Simulation summary

Cd2GeSiAsP3 (P1, no. 1) was studied in WC, where its calculated band gap E_g equals 0.92 eV. Within DFT (r2SCAN), Rb2La2SSe3 (P3m1) is found to have a calculated band gap E_g of 2.69 eV. Fe2CoPtNi2 (P4mm) (-0.8% biaxial strain in the (110) plane) was studied in HISS (remark: doubtful: it relaxed to a cell whose proportions differ from the given one's by over 8%), where its calculated band gap E_g equals 0.00 eV. Within B3PW91, BiBaO2I (I4mm, no. 107) is found to have a calculated band gap E_g of 3.27 eV. As measured, N2 (Pa-3) has an optical gap of 8.5 eV (film, 6 K, VUV absorption). N (Cmcm) (-1.5% uniaxial strain along [010]) was studied in rev-vdW-DF2, where its calculated band gap E_g equals 6.86 eV. Within DFT (LDA), W5TiSi4 (P4/mmm, no. 123) is found to have a calculated band gap E_g of 0.00 eV. BeZn4S4Te (R3m) was studied in DFT (LDA) (remark: doubtful: the gap is so narrow that the bands may be crossed or inverted), where its calculated band gap E_g equals 0.10 eV. Ca2BaF6 (Immm, no. 71) (in the BaPb2F6 lattice) was studied in OFR2, where its calculated band gap E_g equals 6.06 eV. AgCu5Si (P4/mmm, no. 123) (in the Pd5AgSi lattice) was studied in hybrid DFT (HSE06), where its calculated band gap E_g equals 0.00 eV. Within B1WC, SrMg2S3 (P-3m1, no. 164) is found to have a calculated band gap E_g of 3.47 eV. Au2BrI (P-421m, no. 113) was studied in evGW0@r2SCAN, where its calculated band gap E_g equals 2.55 eV. Within evGW0@r2SCAN, LiLa2CuO2S2 (P-4m2) (+1.6% biaxial strain in the (100) plane) is found to have a calculated band gap E_g of 3.68 eV. Within HSEsol, Al2CuZnPt4 (Cmmm, no. 65) is found to have a calculated band gap E_g of 0.00 eV. Within DFT (PBEsol), Ga4InP2Sb3 (R3m, no. 160) (external pressure of 1 GPa) is found to have a calculated band gap E_g of 0.00 eV. Within r2SCAN+D4, Li3H3As2 (Pm) is found to have a calculated band gap E_g of 2.02 eV. Within sX-LDA, Si3GeTe4I4 (P1, no. 1) (-2.25% isotropic strain within the (010) plane) is found to have a calculated band gap E_g of 0.90 eV.